First-principles data

Rb4Pt3S5 in R-3 / HSE / calculated bandgap energy: 2.7 eV
GeBO3 in R-3 / HSE / calculated bandgap energy: 4.9 eV
KCoPt2O6 in P-31m / r2SCAN+U / calculated bandgap energy: 2.4 eV
Al2TeS4 in I4/m / HSE06+D3 / calculated bandgap energy: 2.5 eV
ErWB4 in Pbam / HSE (remark: 4f levels left out) / calculated bandgap energy: 0.4 eV
Sc4O5F2 in I4cm / HSE / calculated bandgap energy: 6.2 eV
LaCuTeSe in P21/c / HSE / calculated bandgap energy: 1.0 eV
Li2Mg12ScAlO16 in R-3m / DD-r2SCANH / calculated bandgap energy: 8.9 eV
Ca2PdV2O8 in P21/c / HSE / calculated bandgap energy: 3.5 eV
Be2ClF7 in Ama2 / HSE / calculated bandgap energy: 5.7 eV
BiPtSbO6 in P312 / HSE / calculated bandgap energy: 2.5 eV
rock-salt LaP in Fm-3m / HSE / calculated bandgap energy: 0.1 eV
K2Se3 in Cmce / r²SCAN / calculated bandgap energy: 0.2 eV
CdTe2 in Cc / HSE / calculated bandgap energy: 1.0 eV [measured: CdTe2 (Pa-3): band gap = 1.08 eV (film, indirect gap)]
Ag2AuRhS4 in P2/m / HSE / calculated bandgap energy: 1.0 eV
Zn3Ru8Te19 in Pmn21 / r2SCAN+rVV10 / calculated bandgap energy: 0.6 eV
Al6As4O15 in P-1 / HSEsol / calculated bandgap energy: 5.2 eV
AlZr6N8 in P3m1 / r²SCAN / calculated bandgap energy: 0.0 eV
Hf3ZrO8 in P1 / HSE / calculated bandgap energy: 5.8 eV
Fe3Co3Ga2 in Pmmm / r²SCAN / calculated bandgap energy: 0.0 eV
HfOBr2 in Immm / HSE / calculated bandgap energy: 3.4 eV
Be2SiS4 in P-42m / HSE / calculated bandgap energy: 3.2 eV
WMoTe2S2 in Pmc21 / HSE / calculated bandgap energy: 1.0 eV
Cs2RbGaOS2 in P21/c / DD-r2SCANH with spin-orbit coupling / calculated bandgap energy: 4.9 eV